Computed values

According to PBEsol, MnFe3Ni12 (P4/mmm, no. 123) (uniaxial strain ε = -0.5% along [110]) has an average volume per atom of 10.6 Å3/atom.

At the r2SCAN level, CdSiAs2 (Amm2, no. 38) (remark: doubtful: it includes the strain energy of another functional's geometry) shows an E_f of -0.06 eV atom⁻¹. In the lab, CdSiAs2 (I-42d) shows a formation enthalpy of -74.5 kJ/mol.

According to PBEsol, BaYAlO4 (Imma) has an average volume per atom of 14.5 Å3/atom.

According to r2SCAN, Bi2RuTiO6 (R-3m, no. 166) (under 1.5 GPa) has a unit-cell edge length a of 5.458 Å, a unit-cell parameter c of 14.73 Å, a mass per unit volume of 8.688 g/cm3, a mean NN distance of 2.045 Å, a d_min(Ru–first shell) of 2.059 Å and a maximum first-shell bond length around ruthenium of 2.059 Å.

At the LDA level, RbReF6 (Fm-3m, no. 225) (remark: doubtful: the average over energy may be far from the value at the Fermi level itself, and can even change the other way) shows an average DOS within approximately ±0.2 eV of the Fermi level of 1.030 states/eV per atom.

At the r2SCAN level, YInTa2O8 (P2) (on the lattice of LaYTa2O8) shows an onset energy of strong light absorption (abs. coeff. 10/μm) of 4.241 eV, a R at 589 nm of 14.19 %, a n(589 nm) of 2.209, an extinction coefficient at 589 nm of 0.000, a n(193 nm) of 2.125 and an extinction coefficient at 193 nm of 1.460.

At the r2SCAN level, CdAuGa (Pnma, no. 62) shows an average volume per atom of 19.1 Å3/atom.

At the HSE03 level, Mg3La3Pt2Ag (P-62m, no. 189) shows a theoretical bandgap energy of 0.00 eV.

At the SevenNet-0+D3(BJ) (machine-learned potential) level, ordered LaIn0.5Ga0.5CO (P3m1, no. 156) (remark: without LO-TO splitting) shows a highest optical phonon frequency at Γ of 495 cm^-1.

At the PBEsol level, Cd6Ni (R-3) (remark: without LO-TO splitting) shows a highest optical phonon frequency at Γ of 153 cm^-1.

According to vdW-DF2, Mg2GaBiO6 (R3, no. 146) has a shear modulus (VRH average) of 68.96 GPa, a Hill Young's modulus E_H of 175.5 GPa, an elastic tensor component C11 of 239.0 GPa, an elastic tensor component C12 of 92.22 GPa and an elastic tensor component C13 of 70.72 GPa.

At the PBEsol+DMFT level, TaNb2Si2 (P4/mbm, no. 127) ((110)-plane biaxial strain: -0.8%) shows a largest persistent d-electron local moment in the paramagnet of 0.057 μB, a largest instantaneous d-shell magnetic moment of 1.704 μB and a quasiparticle mass enhancement 1/Z of 1.046.

At the PET-OMat-S (machine-learned potential) level, ScPd2 (Fd-3m, no. 227) shows a lowest Γ-point phonon frequency excluding acoustic modes (imaginary reported as negative) of -63.17 cm^-1.

At the HSE06+D3 level, Ge2HCl5 (P21/c) (remark: doubtful: the result may have an error that comes from the set-up or the analysis) shows an average Ge-site bond length (first coordination sphere) of 1.823 Å.

At the r2SCAN level, AgAl3P2Se2 (P-4m2, no. 115) (constrained to the AgAl3As2Se2 lattice) shows a theoretical minimum direct band gap of 1.798 eV.

According to r2SCAN, KScBi2O6 (R3, no. 146) has a θ_D from elastic constants of 350.8 K.

According to r2SCAN, TaNb2N3 (Immm) (at 6 GPa) has a maximum first-shell bond length around nitrogen of 2.261 Å and a relative volume variation of -1.819 %.

At the MS2 level, MoP2 (P6/mmm, no. 191) shows an average volume per atom of 13.8 Å3/atom.

According to AK13, BaNiO2 (Cmcm) (+2.4% biaxial strain in the (100) plane) (remark: doubtful) has an electron effective mass of 2.23 m_e.

At the PBEsol level, PbMgSSe (R3m) shows an average volume per atom of 22.9 Å3/atom.

According to PBEsol, BaLa2O4 (Cmcm, no. 63) (uniaxial strain ε = -0.75% along [100]) has an average volume per atom of 17.8 Å3/atom.

At the r2SCAN level, delta-TaNi3 ((001)-plane biaxial strain: -1.5%) shows an average volume per atom of 11.8 Å3/atom. When unstrained TaNi3 (Pmmn) is measured, the volume is 12.22 Å³/atom (diffraction).

At the HSE06 level, CaSn2Se3 (Immm, no. 71) shows a theoretical minimum direct band gap of 1.077 eV.

At the PBEsol level, MnIn2 (P4/mmm, no. 123) (remark: without LO-TO splitting) shows a highest optical phonon frequency at Γ of 248 cm^-1.